Computed values

Task: estimate the RPBE result for B1 barium sulfide ((111) in-plane biaxial strain of +1.5%, no out-of-plane cell relaxation).
Answer: mean electron effective mass 0.47 m_e

Task: estimate the GGA-PBE result for Cu [Fm-3m] (at 3 GPa).
Answer: density of states within about 0.2 eV of the Fermi level 0.302 states/eV per atom and mean Fermi velocity 10.92 10⁵ m/s

Q: What does GGA-PBEsol give for CsCl-type MgAu?
A: The density is 10.64 g/cm³, the mean distance to the nearest neighbour is 2.820 Å, the lattice constant a is 3.257 Å and the mean distance from the Au site to its 8 nearest neighbours is 2.820 Å.
Experiment gives MgAu (Pm-3m) a = 3.266 Å (CsCl type (B2)).

Task: estimate the RPBE result for GeSi3 [Fmm2] (ε = +2% along [100], all other strain components zero).
Answer: energy relative to the unstrained cell 4.374 meV/atom and uniaxial stress, positive in tension 3.035 GPa

Task: estimate the PET-OMAD-S (machine-learned potential) result for LaOs2Si2 [I4/mmm].
Answer: shear modulus (Hill average) 76.52 GPa, Young's modulus (Hill average) 193.7 GPa, elastic constant C11 247.9 GPa, elastic constant C12 100.8 GPa, elastic constant C13 94.00 GPa and elastic constant C33 182.6 GPa

Task: estimate the GGA-PBE result for GeSiC2 [P-4m2].
Answer: calculated smallest direct gap 1.843 eV

Task: estimate the PET-OMAD-S+D3(BJ) (machine-learned potential) result for perovskite potassium tantalate (+1% (001) biaxial strain).
Answer: energy relative to the unstrained cell 3.777 meV/atom and mean in-plane stress, positive in tension 4.735 GPa

Task: estimate the revPBE result for W3Ru [Pm-3m].
Answer: density of states within about 0.2 eV of the Fermi level 0.998 states/eV per atom and mean Fermi velocity 5.618 10⁵ m/s

Q: What does GGA-PBEsol give for Fe2SeS3 [Pm]?
A: The transverse speed of sound in a polycrystal is 4.666 km/s and the elastic Debye temperature is 639.5 K.

Task: estimate the GGA-PBEsol result for ScAg2Al [Fm-3m].
Answer: lattice constant a 6.512 Å, density 6.920 g/cm³ and mean distance to the nearest neighbour 2.820 Å
In the lab, it shows a = 6.564 Å (diffraction).

Q: What does r²SCAN give for rock-salt SrS [Fm-3m]?
A: The mean electron effective mass is 0.42 m_e.

Task: estimate the HSE result for Al2PSb [P-4m2] (ε = +1.5% along [001], all other strain components zero).
Answer: calculated band gap 1.18 eV